Simulation summary

Q: What does SevenNet-l3i5 (machine-learned potential) give for NiAgCu5 in R3m (remark: without LO-TO splitting)?
A: The highest zone-center phonon frequency is 265 cm⁻¹.

Task: estimate the DFT-PBEsol result for WInO4 in Cmmm (remark: without LO-TO splitting).
Answer: highest zone-center phonon frequency 786 cm⁻¹

Task: estimate the DFT-PBEsol result for In6GaSb7 in R3 (remark: without LO-TO splitting).
Answer: highest zone-center phonon frequency 198 cm⁻¹

Task: estimate the MACE-MPA-0 (machine-learned potential) result for Pt2Ni3B2 in C2/m (remark: without LO-TO splitting).
Answer: highest zone-center phonon frequency 511 cm⁻¹

Q: What does PET-OMAD-S (machine-learned potential) give for Ca3Se2S in Pm (remark: without LO-TO splitting)?
A: The highest zone-center phonon frequency is 274 cm⁻¹.

Q: What does PET-OMat-S (machine-learned potential) give for In5Au2SnSb in Imm2 (remark: doubtful: it relaxed to a cell whose proportions differ from the given one's by over 8%; without LO-TO splitting)?
A: The highest zone-center phonon frequency is 127 cm⁻¹.

Task: estimate the CHGNet 0.3.0+D3(BJ) (machine-learned potential) result for C6H10N2O4 in Ibam (remark: without LO-TO splitting).
Answer: highest zone-center phonon frequency 2962 cm⁻¹

Q: What does MACE-MPA-0 (machine-learned potential) give for BaIr2Cd5 in Immm (remark: without LO-TO splitting)?
A: The highest zone-center phonon frequency is 192 cm⁻¹.

Task: estimate the AM05 result for LiAg2SbSe4 in P-42m (remark: without LO-TO splitting).
Answer: highest zone-center phonon frequency 367 cm⁻¹

Q: What does PET-MAD-S 1.6 (machine-learned potential) give for FrKNaBi in P-3m1 (remark: without LO-TO splitting)?
A: The highest zone-center phonon frequency is 146 cm⁻¹.

Q: What does EAM (force field) give for C15 ZrCo2 in Fd-3m (+1.5% biaxial strain in the (001) plane, other dimensions held) (remark: without LO-TO splitting)?
A: The highest zone-center phonon frequency is 358 cm⁻¹.

Experimentally, CO2 (alpha-CO2 (cubic), Pa-3) has a highest zone-centre phonon of 2344 cm⁻¹ (film, 65 K, infrared transmission spectroscopy).
Q: What does SevenNet-l3i5+D3(BJ) (machine-learned potential) give for CO2 in P42/mnm (remark: without LO-TO splitting)?
A: The highest zone-center phonon frequency is 2314 cm⁻¹.

Task: estimate the MACE-MPA-0 (machine-learned potential) result for PbGe9 in I-4m2 (remark: without LO-TO splitting).
Answer: highest zone-center phonon frequency 263 cm⁻¹

Task: estimate the PET-OMat-S (machine-learned potential) result for Mg2Zn5S5Se2 in Cm (remark: without LO-TO splitting).
Answer: highest zone-center phonon frequency 360 cm⁻¹

Task: estimate the MACE-MPA-0 (machine-learned potential) result for Sr3BiO6 in R-3 (remark: without LO-TO splitting).
Answer: highest zone-center phonon frequency 580 cm⁻¹

Task: estimate the MACE-MPA-0 (machine-learned potential) result for Mg3Zn4STe6 in R3m (remark: without LO-TO splitting).
Answer: highest zone-center phonon frequency 279 cm⁻¹

Q: What does PET-OMAD-S (machine-learned potential) give for a sheet of Ge2SeTe (-0.75% in-plane biaxial strain) (remark: without LO-TO splitting)?
A: The highest zone-center phonon frequency is 217 cm⁻¹.

Q: What does MACE-MPA-0 (machine-learned potential) give for Ta3VN5 in Cm (remark: without LO-TO splitting)?
A: The highest zone-center phonon frequency is 610 cm⁻¹.

Q: What does PET-OMat-S (machine-learned potential) give for Os4Pd5 in I4/mmm (remark: without LO-TO splitting)?
A: The highest zone-center phonon frequency is 221 cm⁻¹.

Task: estimate the PET-OMat-S (machine-learned potential) result for Sc5Fe4Cu in P4/mmm (remark: without LO-TO splitting).
Answer: highest zone-center phonon frequency 245 cm⁻¹

Task: estimate the PET-OMat-S (machine-learned potential) result for NbNi5 in C2/m (remark: without LO-TO splitting).
Answer: highest zone-center phonon frequency 262 cm⁻¹

Q: What does rev-vdW-DF2 give for WSnS4 in P-6m2 (remark: without LO-TO splitting)?
A: The highest zone-center phonon frequency is 397 cm⁻¹.

Q: What does DFT-PBEsol give for Cs2KHfOF5 in I4mm (remark: without LO-TO splitting)?
A: The highest zone-center phonon frequency is 751 cm⁻¹.

Q: What does optB88-vdW give for rocksalt TiC in Fm-3m (remark: without LO-TO splitting)?
A: The highest zone-center phonon frequency is 508 cm⁻¹.